First-principles data

Ag2Na (Fd-3m, #227), (001)-plane biaxial strain: +0.5%; DFT-PBEsol; near-Fermi-level density of states (DOS, window half-width ≈ 0.2 eV) 0.272 states/eV per atom; direction-averaged Drude plasma frequency 6.071 eV; intraband plasma frequency ωp (E ∥ ab) 6.086 eV; Drude plasma energy ħω_p along the c axis 6.039 eV; orientationally averaged ρλ figure of merit 13.56 10⁻¹⁶ Ω m²; ρλ perpendicular to the c-axis 13.46 10⁻¹⁶ Ω m²
Li (Fm-3m); WC; near-Fermi-level density of states (DOS, window half-width ≈ 0.2 eV) 0.490 states/eV per atom; Fermi velocity averaged over the Fermi surface 8.024 10⁵ m/s; direction-averaged Drude plasma frequency 6.696 eV; orientationally averaged ρλ figure of merit 9.318 10⁻¹⁶ Ω m²; vs lab value: Li (Im-3m): plasma energy = 6.4 eV (by fitting optical data)
WNb2CN2 (P3m1, #156); DFT-PBEsol; near-Fermi-level density of states (DOS, window half-width ≈ 0.2 eV) 0.195 states/eV per atom; Voigt–Reuss–Hill shear modulus 235.0 GPa; E_Hill 577.1 GPa; C11 625.8 GPa; C12 237.9 GPa; C13 159.7 GPa
Sb3AlP4 (P-4m2, #115); DFT-PBE; near-Fermi-level density of states (DOS, window half-width ≈ 0.2 eV) 0.338 states/eV per atom